{"compound": "Al2PSb", "space_group": "I-42d", "system": "(110)-oriented surface, 6.2 Å film", "method": "r²SCAN+D3(BJ)", "calculated VBM–CBM gap [eV]": 0.36}
{"compound": "Ga2MnMg6", "system": "(10-10)-oriented film, about 14 Å thick (on the ordered crystal's own axes), with In for the outermost Ga", "method": "HSE12s", "calculated VBM–CBM gap [eV]": 0.00}
{"compound": "Zn5Ir4", "system": "(110)-oriented film, about 11 Å thick ({100} on the underlying cubic axes), with Cd for the outermost Zn", "method": "DFT-HSE06", "calculated VBM–CBM gap [eV]": 0.00}
{"compound": "SnCs2Br4I2", "space_group": "I4/mmm", "lab value": "SnCs2Br4I2 (alloy, Fm-3m): band gap 1.63 eV (film, from diffuse reflectance spectra)", "method": "GAM", "calculated VBM–CBM gap [eV]": 1.00}